{"formula": "L12 Ni3Sn", "case": "under uniaxial strain of -0.8% in the [001] direction", "xc": "DFT (PBEsol)", "volume [Å³/atom]": 12.4, "experiment": "unstrained Ni3Sn (Pm-3m): volume = 13.03 Å³/atom (diffraction)"}
{"formula": "ordered KNa0.5Li0.5Te", "sg": "#115", "xc": "WC", "volume [Å³/atom]": 32.0}
{"formula": "TiWNiAl", "sg": "#216", "xc": "DFT (r2SCAN)", "formation energy [eV/atom]": -0.05}
{"formula": "Li6S2Se", "sg": "I4/mmm", "xc": "MN12-SX", "calculated smallest direct gap [eV]": 4.214}
{"formula": "MgCd5ZnTe7", "sg": "#160", "xc": "PBEsol+D3", "hole mass (harmonic mean over directions) [m_e]": 0.204}
{"formula": "VCoGe", "sg": "#194", "case": "(0001) in-plane biaxial strain of -0.8%", "xc": "DFT (PBEsol)", "volume [Å³/atom]": 12.0}
{"formula": "Si2CGe", "sg": "#31", "case": "under uniaxial strain of -1.2% in the [010] direction", "xc": "DFT (PBEsol)", "volume [Å³/atom]": 14.6}
{"formula": "Ba2PdLi", "sg": "#160", "case": "in the Ba2NiLi lattice", "xc": "DFT (PBEsol)", "density of states within about 0.2 eV of the Fermi level [states/eV per atom]": 0.952, "mean Fermi velocity [10⁵ m/s]": 2.689}
{"formula": "KRuO3", "sg": "#11", "xc": "DFT-LDA", "density of states within about 0.2 eV of the Fermi level [states/eV per atom]": 0.688, "largest spin moment on one atom [μB]": 0.000}
{"formula": "BaTa2O6", "sg": "C2/m", "xc": "DFT (r2SCAN)", "volume [Å³/atom]": 15.7}
{"formula": "Na2MgZrS4", "sg": "P2/m", "case": "on the lattice of Na2MgZrSe4", "xc": "DSH", "calculated band gap [eV]": 2.96}
{"formula": "Ti3S3Se2Te", "sg": "#156", "xc": "rVV10", "density [g/cm³]": 4.383, "mean distance to the nearest neighbour [Å]": 2.550, "lattice constant a [Å]": 3.486, "lattice constant c [Å]": 18.92, "mean distance from the Ti site to its 6 nearest neighbours [Å]": 2.575}
{"formula": "GaS", "sg": "#166", "xc": "rev-vdW-DF2", "energy relative to the R3m structure [meV/atom]": 4.93}
{"formula": "RbAlTe2", "sg": "C2/c", "xc": "SevenNet-l3i5 (machine-learned potential)", "formation energy [eV/atom]": -0.85}
{"formula": "BaSrAg2S2Se", "sg": "Cm", "case": "at 3 GPa", "xc": "PET-OMat-S+D3(BJ) (machine-learned potential)", "volume [Å³/atom]": 24.9}
{"formula": "Ti3W3Au2", "sg": "#155", "xc": "DFT (PBEsol)", "remark": "without LO-TO splitting", "highest zone-center phonon frequency [cm-1]": 316}
{"formula": "Rb2LiTlCl6", "sg": "#225", "xc": "DFT (r2SCAN)", "density [g/cm³]": 3.629, "mean distance to the nearest neighbour [Å]": 2.774, "lattice constant a [Å]": 10.29, "mean distance from the Rb site to its 12 nearest neighbours [Å]": 3.637}
{"formula": "Bi2S3", "sg": "#11", "xc": "CAM-B3LYP", "calculated smallest direct gap [eV]": 4.349, "experiment": "Bi2S3 (Pnma): smallest direct gap = 1.7 eV (electrodeposited film)"}
{"formula": "Mg2CdC3N6", "sg": "C2/m", "xc": "DFT-LDA", "volume [Å³/atom]": 11.2}
{"formula": "HfZrAg", "sg": "#107", "xc": "PET-OMat-S (machine-learned potential)", "volume [Å³/atom]": 21.1}
{"formula": "AgScTe2", "sg": "#115", "xc": "DFT (r2SCAN)", "volume [Å³/atom]": 34.0}
{"formula": "Mg2Cd2ZnS5", "sg": "Imm2", "xc": "DFT (PBEsol)", "bulk modulus [GPa]": 63}
{"formula": "Ru2Ni", "sg": "#139", "xc": "MACE-MPA-0 (machine-learned potential)", "remark": "without LO-TO splitting", "highest zone-center phonon frequency [cm-1]": 216}
{"formula": "ScRuNiAl", "sg": "#216", "xc": "DFT-LDA", "volume [Å³/atom]": 13.6}
{"formula": "AlB2-type ZrB2", "sg": "P6/mmm", "xc": "SCAN", "density of states within about 0.2 eV of the Fermi level [states/eV per atom]": 0.105}
{"formula": "LaYSbC2", "sg": "I4mm", "case": "on the lattice of LaYSbO2", "xc": "vdW-DF2", "density of states within about 0.2 eV of the Fermi level [states/eV per atom]": 1.080}
{"formula": "Te2As2S", "sg": "#166", "xc": "DFT-LDA", "lowest optical phonon at the zone centre (negative if imaginary) [cm⁻¹]": 54.50}
{"formula": "Na3AuO", "sg": "Pm-3m", "case": "+1% biaxial strain in the (001) plane", "xc": "PBEsol+D3(BJ)", "calculated band gap [eV]": 0.98}
{"formula": "Sc3In3GaN7", "sg": "#160", "xc": "PET-OMat-S (machine-learned potential)", "volume [Å³/atom]": 11.9}
{"formula": "chalcostibite CuSbS2", "case": "under uniaxial strain of +1% in the [001] direction", "xc": "DFT (r2SCAN)", "remark": "without LO-TO splitting", "highest zone-center phonon frequency [cm-1]": 340, "experiment": "CuSbS2 (chalcostibite, Pnma): highest zone-centre phonon = 335 cm⁻¹ (film, Raman)"}
{"formula": "Ta5In3", "sg": "#65", "xc": "DFT (PBEsol)", "remark": "without LO-TO splitting", "highest zone-center phonon frequency [cm-1]": 198}
{"formula": "SnBr2I2", "sg": "#15", "case": "at p = 1.5 GPa", "xc": "SevenNet-0+D3(BJ) (machine-learned potential)", "remark": "without LO-TO splitting", "highest zone-center phonon frequency [cm-1]": 245}